Within DFT (r2SCAN), tetragonal ZnS (P4_2/mnm) is found to have an E_f of -0.93 eV per atom. Measurements on ZnS (F-43m) find a formation enthalpy of -206.1 kJ/mol.
rhombohedral Li2TlBiMgSe4 (R3m) was studied in DFT (r2SCAN), where its E_f equals -1.00 eV per atom.
Within r2SCAN+rVV10, Ca6Ga2As2Se5 (P63/mmc) is found to have an E_f of -1.80 eV per atom.
trigonal TlIn4Al6IrO18 (P-31m) was studied in r2SCANh, where its E_f equals -2.37 eV per atom.